First-principles data

CdBrCl in Pnma by HSE06 -> theoretical band gap Eg 3.78 eV
Na₂Mo₆Se₃S₃ in P31m by r²SCAN+rVV10 -> theoretical band gap Eg 0.00 eV
Cs₂Pd₃Te₄ in Fmmm by r²SCAN+rVV10 -> theoretical band gap Eg 0.73 eV
BaZr2Al2O in P4/mmm by r2SCAN -> theoretical band gap Eg 0.00 eV
Li₁₀BaLa₄Al₄SiO₂₀ in I4̄2m by HSE06 -> theoretical band gap Eg 6.55 eV
Na₃BO₃ in P2₁/c by r2SCAN -> theoretical band gap Eg 3.73 eV
Ca₂HgCdMo₄O₁₆ in P4̄ by HSE06 -> theoretical band gap Eg 3.49 eV
Zn2As2O7 in P21/c by DD-r²SCANH with spin-orbit coupling -> theoretical band gap Eg 5.40 eV
NaAg₃HfTe₄ in P4̄3m by HSE06 -> theoretical band gap Eg 2.45 eV
SrSnSe₂ in Fd3̄m by r²SCAN+rVV10 -> theoretical band gap Eg 1.75 eV
BiVWO7 in P-1 by HSE06 -> theoretical band gap Eg 3.09 eV
inverse spinel Mg₂SnO₄ in Imma by HSE06 -> theoretical band gap Eg 4.53 eV
MgZr₂TiC₂N₂ in R3̄m by r2SCAN -> theoretical band gap Eg 0.00 eV
Ca₁₈Mg₅PtO₂₄ in P1̄ by PBE0 -> theoretical band gap Eg 4.05 eV
Sr₃SiO in P6₃cm, start: r²SCAN by GW (G0W0 from r²SCAN) -> theoretical band gap Eg 1.68 eV [measured: Sr3SiO (Pnma): optical gap 0.84 eV (from a Tauc plot for a direct gap, at room temperature, by diffuse reflectance, on a pressed powder)]
TiAg₂Al₅ in P4/nmm by r2SCAN -> theoretical band gap Eg 0.00 eV